{"compound": "W2RuCu", "space_group": "P4/mmm", "method": "SCAN", "volume per atom [Å^3/atom]": 14.0}
{"compound": "C28H16S2", "space_group": "P2_1/c", "system": "under 1.5 GPa pressure", "method": "r2SCAN+D3(BJ)", "volume per atom [Å^3/atom]": 9.1, "expt.": "C28H16S2 (P21/c) at ambient pressure: volume 10.14 Å³/atom (113 K, diffraction)"}
{"compound": "KZn4As3", "space_group": "P4/mmm", "method": "PET-OMat-S (machine-learned potential)", "volume per atom [Å^3/atom]": 22.7}
{"compound": "Pt2In", "space_group": "Fm-3m", "system": "under 15 GPa pressure", "method": "PBEsol", "volume per atom [Å^3/atom]": 17.6}
{"compound": "Cs3CrO8", "space_group": "I-42m", "method": "revTPSS", "net magnetization [Bohr magnetons per atom]": 0.08}
{"compound": "RuCo5Al4", "space_group": "P4/mmm", "system": "at 5 GPa", "method": "PBEsol+SOC", "net magnetization [Bohr magnetons per atom]": 0.18}
{"compound": "RuCo2Ni2Si10", "space_group": "R3m", "method": "r2SCAN", "volume per atom [Å^3/atom]": 13.1}
{"compound": "MgCuAlTe3", "space_group": "Cm", "method": "r2SCAN", "K0 [GPa]": 48}
{"compound": "ordered HgSe0.5Te0.5", "space_group": "C2", "method": "SCAN+rVV10", "remark": "doubtful: it includes the strain energy of another functional's geometry", "formation energy from the elements [eV/atom]": -0.15}
{"compound": "Hg6ZnCd5Se4Te8", "space_group": "Fmm2", "system": "[100]–[010] shear strain: +2.4%", "method": "r2SCAN", "remark": "doubtful: the gap is so narrow that the bands may be crossed or inverted", "calculated Eg (direct) [eV]": 0.079}
{"compound": "CdTiVO4", "space_group": "Cm", "method": "r2SCAN", "density ρ [g/cm3]": 5.860, "avg. NN distance rNN [Å]": 2.012, "cell length a [Å]": 10.62, "b-axis lattice constant [Å]": 3.041, "c-axis lattice parameter [Å]": 5.678, "angle β between the conventional lattice vectors a and c [deg]": 121.7}
{"compound": "TiTaCu5Pt", "space_group": "Pmm2", "system": "(001) biaxial strain, ε = -1.2%", "method": "WC", "electronic density of states near the Fermi level (within about 0.2 eV) [states/eV per atom]": 0.675}
{"compound": "Hf5Ru3", "space_group": "P4/mmm", "system": "on the lattice of Ti5Ru3", "method": "LDA", "electronic density of states near the Fermi level (within about 0.2 eV) [states/eV per atom]": 0.555}
{"compound": "PdAl2", "space_group": "Fm-3m", "system": "(110) biaxial strain, ε = -0.5%", "method": "PBEsol", "electronic density of states near the Fermi level (within about 0.2 eV) [states/eV per atom]": 0.384, "average band velocity magnitude at EF [10⁵ m/s]": 10.58, "strain-induced change in total energy [meV per atom]": 0.274, "half-trace of the in-plane stress tensor (compression negative) [GPa]": -0.713}
{"compound": "C6N6O3", "space_group": "P2_1", "system": "+2.25% biaxial strain in (001), no Poisson relaxation", "method": "r2SCAN+D3(BJ)", "avg. NN distance rNN [Å]": 1.257, "shortest O nearest-neighbour distance [Å]": 1.191, "largest O–ligand distance in the first coordination shell [Å]": 1.384}
{"compound": "CH7Ga3O", "space_group": "P-1", "method": "TASK", "remark": "doubtful", "electron effective mass [m_0]": 4.60}
{"compound": "B2S2O9", "space_group": "C2", "system": "under 3 GPa pressure", "method": "PBEsol+D3(BJ)", "electron effective mass [m_0]": 0.82}
{"compound": "CrB-type YGe", "method": "HSE06", "K0 [GPa]": 84}
{"compound": "KInP2S7", "space_group": "C2", "system": "at 2 GPa", "method": "r2SCAN", "electron effective mass [m_0]": 1.31}
{"compound": "LuNbSe4", "space_group": "C2/c", "system": "(001) biaxial strain, ε = -1%", "method": "PBEsol", "electronic density of states near the Fermi level (within about 0.4 eV) [states/eV per atom]": 0.208, "strain-induced change in total energy [meV per atom]": 1.512, "half-trace of the in-plane stress tensor (compression negative) [GPa]": -0.980}
{"compound": "rhombohedral antimony selenide", "space_group": "R-3m", "method": "LDA", "calculated band gap Eg [eV]": 0.00, "expt.": "Sb2Se3 (orthorhombic, Pnma): band gap 1.2 eV (0 K, approximate)"}
{"compound": "ordered Hf1.5Zr3Ti1.5FeSe2", "space_group": "P31m", "system": "under 6 GPa pressure", "method": "PBEsol", "electronic density of states near the Fermi level (within about 0.4 eV) [states/eV per atom]": 0.776}
{"compound": "O3-lithium chromium oxide", "system": "spin-polarized, FM", "method": "PBEsol", "net magnetization [Bohr magnetons per atom]": 0.75}
{"compound": "SrTi2HfO6", "space_group": "P-6m2", "method": "rMS-RPBEl", "electronic density of states near the Fermi level (within about 0.2 eV) [states/eV per atom]": 0.681, "near-EF spin polarization [%]": 87.48, "largest on-site spin moment [μ_B]": 0.870}